When CdCu₂SiSeTe₃ (space group Cm) (uniaxial ε_[100] = -3%, ε_⊥ = 0) is calculated with evGW0@r²SCAN, the theoretical smallest direct gap is 1.058 eV.
When NbYS₄ (space group P2/c) is calculated with sX-LDA, the theoretical smallest direct gap is 1.431 eV.
When Ba₄PoTe₃ (space group Pm3̄m) (under biaxial strain of +1.6% in the (001) plane) is calculated with HSE06, the theoretical smallest direct gap is 2.277 eV.
In the lab, unstrained MgO (Fm-3m) shows a band gap of 7.8 eV. We ran QSGW on MgO (space group P3m1) (on the lattice of ZnO) and found that its theoretical smallest direct gap is 7.740 eV.